ZnGaAlSiAs4 [I-4] was studied in HSEsol (remark: without LO-TO splitting), where its highest phonon wavenumber at q = 0 (without LO–TO splitting) equals 404 cm-1.
Y2O2Te [I4/mmm] was studied in r2SCAN meta-GGA (remark: without LO-TO splitting), where its highest phonon wavenumber at q = 0 (without LO–TO splitting) equals 515 cm-1.
Within r2SCAN+rVV10, Pb3Bi2Te6 [Fddd] (remark: without LO-TO splitting) is found to have a highest phonon wavenumber at q = 0 (without LO–TO splitting) of 125 cm-1.
Within r2SCAN+U, wolframite-type MgWO4 [P2/c] (remark: without LO-TO splitting) is found to have a highest phonon wavenumber at q = 0 (without LO–TO splitting) of 920 cm-1. Experimentally, it has a highest zone-centre phonon of 916.8 cm⁻¹ (wolframite, single crystal, Raman scattering).